Computed values

Crystal; Space group; System; lab value; Method; Remark; Result
GeSn₂; P3̄m1; -; -; r2SCAN; -; near-Fermi-level density of states (DOS, window half-width ≈ 0.2 eV) 0.079 states/eV per atom
orthorhombic NaTaO₃; Pnma; under uniaxial strain of +2% in the [001] direction; unstrained NaTaO3 (Pnma): volume 12.54 Å³/atom (diffraction); PET-OMat-S (machine-learned potential); -; cell volume per atom 12.3 Å³/atom
ordered Hg₀.₅Cd₀.₅Te; Ima2; -; -; PBEsol0; doubtful: it includes the strain energy of another functional's geometry; relative energy vs. P4̄m2 ordering -0.356 meV/atom
CdZrNi2In; Cmmm; -1% uniaxial strain along [001]; -; MACE-MPA-0 (machine-learned potential); doubtful: it relaxed to a cell whose proportions differ from the given one's by over 8%; "E(ε) − E(0) 0.258 meV/atom; uniaxial stress σ (positive in tension) -0.490 GPa"
tetragonal SrRuO₃; I4/mcm; under uniaxial strain of +2.4% in the [100] direction; unstrained SrRuO3 (Pnma): ordered moment 1.4 μB (for Ru, neutron powder diffraction); PBEsol; -; "near-Fermi-level density of states (DOS, window half-width ≈ 0.2 eV) 0.584 states/eV per atom; spin polarisation near the Fermi level -18.70 %; maximum site-projected spin moment 1.059 μ_B; E(ε) − E(0) 3.832 meV/atom; uniaxial stress σ (positive in tension) 4.359 GPa"
WSTe; P6̄m2; under uniaxial strain of +1.2% in the [112̄0] direction; -; MACE-MPA-0+D3(BJ) (machine-learned potential); -; "E(ε) − E(0) 1.318 meV/atom; uniaxial stress σ (positive in tension) 1.653 GPa"
GaScAl₂O₆; R3; biaxially strained by -1.6% in the (112̄0) plane; -; PBE; -; "lattice parameter c 13.29 Å; density ρ 4.543 g/cc; average nearest-neighbor distance ⟨d_NN⟩ 1.913 Å; smallest first-neighbour distance of oxygen 1.871 Å; maximum first-shell O–neighbour separation r_max 2.206 Å; out-of-plane strain normal to (112̄0) 1.222 %"
NiBi₂SnO₆; Cm; -; -; r2SCAN+rVV10; not the ground state; maximum site-projected spin moment 1.643 μ_B